First-principles data

BiSbO4 in P21/c, -1.5% biaxial strain in the (001) plane by SevenNet-l3i5+D3(BJ) (machine-learned potential) → volume per atom 14.7 Å³ per atom [measured: unstrained BiSbO4 (C2/c): volume = 12.86 Å³/atom (293 K, diffraction)]
In5PdSn2 in Pmm2 by LDA → volume per atom 23.2 Å³ per atom
NbRuB in P6̄2m by PET-OMat-S (machine-learned potential) → volume per atom 12.4 Å³ per atom
LiSr₂Ge₃ in Pnnm, under uniaxial strain of -3% in the [010] direction by PBEsol → volume per atom 24.1 Å³ per atom